PET-OMat-S (machine-learned potential) predicts that BeCdSeTe (P3m1) has a V/N of 26.1 Å3/atom.
DFT (r2SCAN) predicts that GdInNi4 (F-43m) has a V/N of 14.4 Å3/atom.
As measured, unstrained Ba3Nb2O9Sr (P63/mmc) has a volume of 16.33 Å³/atom (diffraction). DFT (PBEsol) gives Ba3Nb2O9Sr (P-3m1) (+1.2% uniaxial strain along [11-20]) a V/N of 15.5 Å3/atom.
DFT (r2SCAN) predicts that AuNiPd6 (P4/mmm) (no spin) has a V/N of 14.8 Å3/atom.